Compound	Space group	System	Method	Remark	Result	measured
monoclinic Sn2InAu2Ag3	Pm, #6	-	DFT (PBEsol)	-	a-axis length 5.615 Å; unit-cell edge length b 4.192 Å; lattice constant c 6.896 Å; β angle of the conventional unit cell 99.52 deg	-
SnGe3	P3m1	-	DFT (PBEsol)	-	a-axis length 4.154 Å; lattice constant c 6.874 Å; D_calc 5.442 g/cm³; average nearest-neighbor distance ⟨dNN⟩ 2.511 Å; closest contact distance among atoms other than hydrogen 2.468 Å	-
rhombohedral ordered In0.5Ga0.5Bi	R3m, #160	-	DFT-LDA	-	a-axis length 4.564 Å; lattice constant c 22.46 Å	-
trigonal Bi3Te2S	P-3m1, #164	-	PBE+D3(BJ)	-	a-axis length 4.320 Å; lattice constant c 23.20 Å	a = 4.316, c = 23.43 Å (sulphotsumoite)
orthorhombic ditantalum pentoxide	Cmmm, #65	P-on-O substitution (site 1 of 3), 10% P	DFT (PBE)	-	a-axis length 3.764 Å; unit-cell edge length b 13.28 Å; lattice constant c 3.950 Å; mean distance between the dopant and its 2 nearest neighbours 2.053 Å; change in average atomic volume -0.232 %	-
magnesium metagermanate ilmenite	-	-	DFT (PBEsol)	-	a-axis length 4.962 Å; lattice constant c 13.76 Å; D_calc 4.923 g/cm³; average nearest-neighbor distance ⟨dNN⟩ 1.902 Å; shortest interatomic distance d_min 1.872 Å	a = 4.937, c = 13.741 Å (298 K, X-ray powder diffraction), density = 4.97 g/cm³ (ilmenite)
trigonal Sn2SiGe3	P3m1, #156	-	DFT (PBE)	-	a-axis length 4.249 Å; lattice constant c 10.43 Å	-
hexagonal germanium	P63/mmc, #194	-	DFT (PBEsol)	doubtful: the k-mesh, or the interpolation on it, may be too coarse	a-axis length 2.977 Å; lattice constant c 9.622 Å	-
Nb2CS2	R-3m	Cl substituting for S, 1 in 14	r²SCAN+D3(BJ)	-	a-axis length 3.284 Å; lattice constant c 25.48 Å; mean distance between the dopant and its 3 nearest neighbours 2.604 Å; change in average atomic volume 0.491 %	-
skippenite (Bi2Se2Te)	R-3m, #166	Ge-on-Bi substitution, 1 in 14	PBE+D3(BJ)	-	a-axis length 4.203 Å; lattice constant c 29.05 Å; mean distance between the dopant and its 6 nearest neighbours 2.898 Å; change in average atomic volume -1.644 %	-
Pd5CdSe	P4/mmm	Pt substituting for Pd (11-fold site), 10% Pt	r2SCAN meta-GGA	-	a-axis length 4.029 Å; lattice constant c 7.112 Å; mean distance between the dopant and its 11 nearest neighbours 2.810 Å; change in average atomic volume 0.121 %	-
Cu3Au-type Pt3Sc	-	Zr-on-Sc substitution, 1 in 8	DFT (PBE)	-	a-axis length 4.005 Å; mean distance between the dopant and its 12 nearest neighbours 2.835 Å; change in average atomic volume 0.336 %	-
monoclinic PbCu2O2	C2/c, #15	-	DFT (PBE)	-	a-axis length 8.269 Å; unit-cell edge length b 8.462 Å; lattice constant c 6.102 Å; β angle of the conventional unit cell 132.3 deg	a = 8.223, b = 8.289, c = 6.015 Å (diffraction, on the paper's own axes)
Ga2SeS	R3m	-	PBE+D3(BJ)	-	a-axis length 3.704 Å; lattice constant c 23.43 Å; D_calc 4.482 g/cm³; average nearest-neighbor distance ⟨dNN⟩ 2.419 Å; average layer spacing d_avg 7.811 Å	-
hexagonal ordered InTe0.5Se0.5	P63mc, #186	-	r²SCAN+D3(BJ)	-	a-axis length 4.172 Å; lattice constant c 17.42 Å; D_calc 5.517 g/cm³; average nearest-neighbor distance ⟨dNN⟩ 2.742 Å; average layer spacing d_avg 8.709 Å	-
hexagonal Ga2Th	P6/mmm, #191	Y-on-Th substitution, 1 in 8	r2SCAN meta-GGA	-	a-axis length 4.227 Å; lattice constant c 4.273 Å; mean distance between the dopant and its 12 nearest neighbours 3.225 Å; change in average atomic volume -0.697 %	-